DFT results

Within r²SCAN+rVV10, TiPtGa (P6₃/mmc) is found to have a maximum local magnetic moment of 0.39 Bohr magnetons, a saturation magnetization of 0.00 T, a magnitude of the spin polarization at the Fermi level of 0.0 % and a lowest energy among non-FM spin configurations, referenced to FM of -8 meV per magnetic atom.
NaLaTc₂O₆ (R32) was studied in HSE06 hybrid DFT, where its maximum local magnetic moment equals 1.59 Bohr magnetons, its saturation magnetization equals 0.00 T and its lowest energy among non-FM spin configurations, referenced to FM equals -271 meV per magnetic atom.
Within r2SCAN meta-GGA, Cs12Ag6F19 (P-1) (remark: the magnetic order is undecided) is found to have a maximum local magnetic moment of 0.16 Bohr magnetons, a saturation magnetization of 0.01 T, a magnitude of the spin polarization at the Fermi level of 95 % and a lowest energy among non-FM spin configurations, referenced to FM of 0.0 meV per magnetic atom.
Mn₂Pt₃(CN)₆ (P-31m) was studied in r2SCAN meta-GGA, where its maximum local magnetic moment equals 4.16 Bohr magnetons, its saturation magnetization equals 0.00 T, its magnitude of the spin polarization at the Fermi level equals 0.0 % and its lowest energy among non-FM spin configurations, referenced to FM equals -13.4 meV per magnetic atom.
Within GGA-PBE, C15 GdFe₂ is found to have a maximum local magnetic moment of 7.31 Bohr magnetons, a saturation magnetization of 0.87 T, a magnitude of the spin polarization at the Fermi level of 24 % and a lowest energy among non-FM spin configurations, referenced to FM of -93 meV per magnetic atom. As measured, it has a saturation magnetisation of 0.76 T (MgCu2 type, 0 K).
MnTiI₂Cl₂ (P-3m1) was studied in HSE06 hybrid DFT, where its maximum local magnetic moment equals 4.56 Bohr magnetons and its saturation magnetization equals 0.00 T.
CsCrO₂ (Fdd2) was studied in r²SCAN+U, where its maximum local magnetic moment equals 2.37 Bohr magnetons, its saturation magnetization equals 0.48 T, its magnitude of the spin polarization at the Fermi level equals 100 % and its lowest energy among non-FM spin configurations, referenced to FM equals 47 meV per magnetic atom.
LuFe₄B (P6/mmm) was studied in r2SCAN meta-GGA, where its maximum local magnetic moment equals 2.77 Bohr magnetons, its saturation magnetization equals 1.28 T, its magnitude of the spin polarization at the Fermi level equals 7 % and its lowest energy among non-FM spin configurations, referenced to FM equals 26 meV per magnetic atom. Experimentally, it has a saturation moment per atom of 0.87 μB (CeCo4B type, 4.2 K).
Within r2SCAN meta-GGA, La₄Ag₄O₉ (Cm) is found to have a maximum local magnetic moment of 0.75 Bohr magnetons, a saturation magnetization of 0.00 T and a lowest energy among non-FM spin configurations, referenced to FM of -59 meV per magnetic atom.
Within GGA-PBE, ScTi₂Fe₂Al₃ (P4mm) is found to have a maximum local magnetic moment of 0.18 Bohr magnetons, a saturation magnetization of 0.02 T, a magnitude of the spin polarization at the Fermi level of 19 % and a lowest energy among non-FM spin configurations, referenced to FM of 0.0 meV per magnetic atom.
Cr2TiS4 (Cm) was studied in r2SCAN meta-GGA (remark: the magnetic order is undecided), where its maximum local magnetic moment equals 3.26 Bohr magnetons, its saturation magnetization equals 0.19 T, its magnitude of the spin polarization at the Fermi level equals 76 % and its lowest energy among non-FM spin configurations, referenced to FM equals -32 meV per magnetic atom.
Within GGA-PBE, Ba₂Mn₂Sb₂O (P6₃/mmc) is found to have a maximum local magnetic moment of 3.41 Bohr magnetons, a saturation magnetization of 0.00 T and a lowest energy among non-FM spin configurations, referenced to FM of -182 meV per magnetic atom.
Ba₂YbRuO₆ (Fm-3m) was studied in r2SCAN meta-GGA, where its maximum local magnetic moment equals 1.55 Bohr magnetons, its saturation magnetization equals 0.00 T and its lowest energy among non-FM spin configurations, referenced to FM equals -31 meV per magnetic atom. In the lab, it shows an ordered moment of 2.57 μB (for Ru, 10 K, neutron powder diffraction).
Within r2SCAN meta-GGA, Cs₂Co₂O₅ (R-3) is found to have a maximum local magnetic moment of 2.66 Bohr magnetons, a saturation magnetization of 0.00 T and a lowest energy among non-FM spin configurations, referenced to FM of -573.4 meV per magnetic atom.
Within r2SCAN meta-GGA, Ba₄Cu₃TeO₁₂ (R-3m) is found to have a maximum local magnetic moment of 0.91 Bohr magnetons, a saturation magnetization of 0.00 T and a lowest energy among non-FM spin configurations, referenced to FM of -20 meV per magnetic atom.
Mn₂Ag₁₅O₃ (C2/m) was studied in r2SCAN meta-GGA, where its maximum local magnetic moment equals 3.45 Bohr magnetons, its saturation magnetization equals 0.00 T, its magnitude of the spin polarization at the Fermi level equals 0.0 % and its lowest energy among non-FM spin configurations, referenced to FM equals -101 meV per magnetic atom.
Within r2SCAN meta-GGA, Eu₂NiCuAs₂ (Pc) is found to have a maximum local magnetic moment of 6.73 Bohr magnetons, a saturation magnetization of 1.27 T and a magnitude of the spin polarization at the Fermi level of 66 %.
Within r2SCAN meta-GGA, NiVO(PO4) (C2/c) (remark: the magnetic order is undecided) is found to have a maximum local magnetic moment of 1.68 Bohr magnetons, a saturation magnetization of 0.54 T and a lowest energy among non-FM spin configurations, referenced to FM of 1 meV per magnetic atom.
Within r²SCAN+U, MnTcBr₂Cl₄ (C2) is found to have a maximum local magnetic moment of 4.46 Bohr magnetons, a saturation magnetization of 0.00 T and a lowest energy among non-FM spin configurations, referenced to FM of -14.4 meV per magnetic atom.
SrLa₂Cu₂O₆ (I4/mmm) was studied in r2SCAN meta-GGA, where its maximum local magnetic moment equals 0.49 Bohr magnetons, its saturation magnetization equals 0.00 T and its lowest energy among non-FM spin configurations, referenced to FM equals -72 meV per magnetic atom.
KMnAs (P4/nmm) was studied in r²SCAN+rVV10, where its maximum local magnetic moment equals 4.06 Bohr magnetons, its saturation magnetization equals 0.00 T and its lowest energy among non-FM spin configurations, referenced to FM equals -386 meV per magnetic atom. In experiments on it, the ordered moment is 4.03 μB (powder, for Mn, 14 K, neutron diffraction).
MnAs₂ (I4/mcm) was studied in r2SCAN meta-GGA, where its maximum local magnetic moment equals 3.63 Bohr magnetons, its saturation magnetization equals 0.00 T, its magnitude of the spin polarization at the Fermi level equals 0.0 % and its lowest energy among non-FM spin configurations, referenced to FM equals -135 meV per magnetic atom.
V2CoBe3 (R-3m) was studied in r2SCAN meta-GGA, where its maximum local magnetic moment equals 1.22 Bohr magnetons, its saturation magnetization equals 0.51 T, its magnitude of the spin polarization at the Fermi level equals 33 % and its lowest energy among non-FM spin configurations, referenced to FM equals 34 meV per magnetic atom.
Within r2SCAN meta-GGA, LaPd₂O₄ (I4₁/a) (remark: the magnetic order is undecided) is found to have a maximum local magnetic moment of 0.13 Bohr magnetons, a saturation magnetization of 0.06 T, a magnitude of the spin polarization at the Fermi level of 27 % and a lowest energy among non-FM spin configurations, referenced to FM of 4 meV per magnetic atom.
Within r²SCAN+rVV10, KLaTc₂O₆ (Pmma) is found to have a maximum local magnetic moment of 1.37 Bohr magnetons, a saturation magnetization of 0.00 T and a lowest energy among non-FM spin configurations, referenced to FM of -395 meV per magnetic atom.
Within r²SCAN+rVV10, ferrous chloride (P31m) is found to have a maximum local magnetic moment of 3.52 Bohr magnetons, a saturation magnetization of 0.00 T and a lowest energy among non-FM spin configurations, referenced to FM of -3.9 meV per magnetic atom. In experiments on FeCl2 (hexagonal, R-3m), the ordered moment is 4.4 μB (for Fe, neutron diffraction). In experiments on FeCl2 (phase not stated), the saturation magnetisation is 0.758 T (single crystal, along c, 1.3 K, field-induced saturation of a metamagnet).
Ca₂CoFeO₆ (P2₁/c) was studied in r²SCAN+U (remark: the magnetic order is undecided), where its maximum local magnetic moment equals 3.09 Bohr magnetons, its saturation magnetization equals 0.77 T, its magnitude of the spin polarization at the Fermi level equals 100 % and its lowest energy among non-FM spin configurations, referenced to FM equals 2.5 meV per magnetic atom.
Within r2SCAN meta-GGA, Mn7Fe2Sb8 (Cm) is found to have a maximum local magnetic moment of 3.92 Bohr magnetons, a saturation magnetization of 1.04 T, a magnitude of the spin polarization at the Fermi level of 11 % and a lowest energy among non-FM spin configurations, referenced to FM of 11 meV per magnetic atom.
EuPdZn (Pnma) was studied in r2SCAN meta-GGA, where its maximum local magnetic moment equals 6.79 Bohr magnetons, its saturation magnetization equals 1.31 T, its magnitude of the spin polarization at the Fermi level equals 41 % and its lowest energy among non-FM spin configurations, referenced to FM equals 7 meV per magnetic atom.
Within r²SCAN+rVV10, Ba₂EuO₃ (Cmcm) (remark: the magnetic order is undecided) is found to have a maximum local magnetic moment of 6.61 Bohr magnetons, a saturation magnetization of 0.73 T, a magnitude of the spin polarization at the Fermi level of 99 % and a lowest energy among non-FM spin configurations, referenced to FM of 3 meV per magnetic atom.
Within r2SCAN meta-GGA, CaYRu2O6 (Imm2) is found to have a maximum local magnetic moment of 0.88 Bohr magnetons, a saturation magnetization of 0.30 T, a magnitude of the spin polarization at the Fermi level of 100 % and a lowest energy among non-FM spin configurations, referenced to FM of 23 meV per magnetic atom.
BiRuF₆ (R-3) was studied in r2SCAN meta-GGA, where its maximum local magnetic moment equals 0.66 Bohr magnetons, its saturation magnetization equals 0.00 T and its lowest energy among non-FM spin configurations, referenced to FM equals 0.0 meV per magnetic atom.